Fe6ZnSi in P4/mmm, no. 123 by LDA (remark: doubtful: it relaxed to a cell whose proportions differ from the given one's by over 8%) → density of states within about 0.2 eV of the Fermi energy 1.267 states/eV per atom, DOS spin polarization near E_F 41.37 %, maximum local spin moment 2.335 Bohr magnetons
Ti2MoAl in Ama2, no. 40 by HSE06 → density of states within about 0.2 eV of the Fermi energy 0.684 states/eV per atom
barium-I, -1.5% (001) biaxial strain by mBEEF → density of states within about 0.2 eV of the Fermi energy 1.307 states/eV per atom, mean Fermi speed 3.668 10⁵ m/s, energy relative to the unstrained structure 1.545 meV atom⁻¹, average of the two in-plane principal stresses (tension taken as positive) -0.154 GPa
GaAlNAs in P2221, +2% biaxial strain in the (010) plane by rSCAN (remark: doubtful: the average over energy may be far from the value at the Fermi level itself, and can even change the other way) → density of states within about 0.2 eV of the Fermi energy 0.128 states/eV per atom
L12 MnPt3 in Pm-3m, no. 221, +1.6% (110) biaxial strain by HSE06 → density of states within about 0.2 eV of the Fermi energy 0.465 states/eV per atom, DOS spin polarization near E_F 16.52 %, maximum local spin moment 4.279 Bohr magnetons; vs observed: unstrained MnPt3 (Pm-3m): ordered moment = 3.6 μB (for Mn, 77 K, neutron diffraction with magnetization)
NbZr3 in Pmm2, on the lattice of HfZr3 by SOGGA → density of states within about 0.2 eV of the Fermi energy 1.475 states/eV per atom, mean Fermi speed 3.135 10⁵ m/s
Si5C in I-4m2, no. 119, +2.25% (001) biaxial strain, out-of-plane dimension fixed by r²SCAN → density of states within about 0.2 eV of the Fermi energy 0.025 states/eV per atom, energy relative to the unstrained structure 13.51 meV atom⁻¹, average of the two in-plane principal stresses (tension taken as positive) 5.603 GPa
HfVCN in P-6m2, no. 187, same cell size and shape as HfNbCN by PBEsol (remark: doubtful: the average over energy may be far from the value at the Fermi level itself, and can even change the other way) → density of states within about 0.2 eV of the Fermi energy 0.209 states/eV per atom
YRhCuSi2 in I-4m2, no. 119 by MS2 → density of states within about 0.2 eV of the Fermi energy 0.581 states/eV per atom
HfAu2Ga in P4/mmm, no. 123 by PBEsol → density of states within about 0.2 eV of the Fermi energy 0.618 states/eV per atom, mean Fermi speed 5.614 10⁵ m/s, isotropically averaged Drude plasma energy 6.314 eV, in-plane Drude plasma frequency 6.870 eV, unscreened plasma frequency along c 5.021 eV, mean ρ_0 × λ over crystal directions 8.683 10⁻¹⁶ Ω m²
NbAl in P63/mmc by optB88-vdW → density of states within about 0.2 eV of the Fermi energy 0.661 states/eV per atom, mean Fermi speed 4.740 10⁵ m/s
CaCoCu2O4 in P4/mmm by r²SCAN → density of states within about 0.2 eV of the Fermi energy 0.263 states/eV per atom, DOS spin polarization near E_F 48.72 %, maximum local spin moment 2.267 Bohr magnetons
WPtRh in P4/nmm, no. 129 by r²SCAN → density of states within about 0.2 eV of the Fermi energy 1.039 states/eV per atom
Sc2Ni2Te in P-6m2, no. 187 by PBEsol → density of states within about 0.2 eV of the Fermi energy 1.248 states/eV per atom, Hill shear modulus 7.85 GPa, Young's modulus (Voigt–Reuss–Hill average) 22.91 GPa, elastic tensor component C11 117.9 GPa, elastic tensor component C12 100.6 GPa, elastic tensor component C13 67.53 GPa
La2Zn2I in P-6m2, no. 187 by r²SCAN → density of states within about 0.2 eV of the Fermi energy 0.939 states/eV per atom, isotropically averaged Drude plasma energy 2.816 eV, in-plane Drude plasma frequency 2.602 eV, unscreened plasma frequency along c 3.203 eV, mean ρ_0 × λ over crystal directions 17.95 10⁻¹⁶ Ω m², basal-plane resistivity scaling figure of merit (ρ_0λ) 19.13 10⁻¹⁶ Ω m²
PtIr2Cu in P4/mmm, no. 123 by LDA (remark: doubtful) → density of states within about 0.2 eV of the Fermi energy 1.159 states/eV per atom, mean Fermi speed 3.714 10⁵ m/s
V2Al3 in P4/m, no. 83 by LAK → density of states within about 0.2 eV of the Fermi energy 0.590 states/eV per atom
NbRh2Al3 in P4/mmm by r²SCAN+rVV10 → density of states within about 0.2 eV of the Fermi energy 0.361 states/eV per atom
Fr2CuCl5 in P4/mmm, no. 123 by r²SCAN → density of states within about 0.2 eV of the Fermi energy 0.368 states/eV per atom, DOS spin polarization near E_F 63.46 %, maximum local spin moment 0.533 Bohr magnetons
TiCu2Sb in P4/mmm, no. 123 by LDA → density of states within about 0.2 eV of the Fermi energy 0.459 states/eV per atom, mean Fermi speed 4.485 10⁵ m/s
Ni4Au in R-3m, no. 166, at 8 GPa by PBEsol → density of states within about 0.2 eV of the Fermi energy 1.478 states/eV per atom, DOS spin polarization near E_F -75.36 %, maximum local spin moment 0.675 Bohr magnetons
SrLiZn in P4/nmm, no. 129, same cell size and shape as SrMgZn by r²SCAN → density of states within about 0.2 eV of the Fermi energy 0.765 states/eV per atom
W3VC4 in Cmm2, no. 35 by PBEsol → density of states within about 0.2 eV of the Fermi energy 0.424 states/eV per atom, Hill shear modulus 241.5 GPa, Young's modulus (Voigt–Reuss–Hill average) 597.6 GPa, ν_VRH 0.237, longitudinal sound velocity v_l (polycrystalline) 7.202 km s⁻¹, isotropic aggregate V_S 4.227 km s⁻¹
ZrZn2 in P6_3/mmc, no. 194 by vdW-DF3-opt2 → density of states within about 0.2 eV of the Fermi energy 0.328 states/eV per atom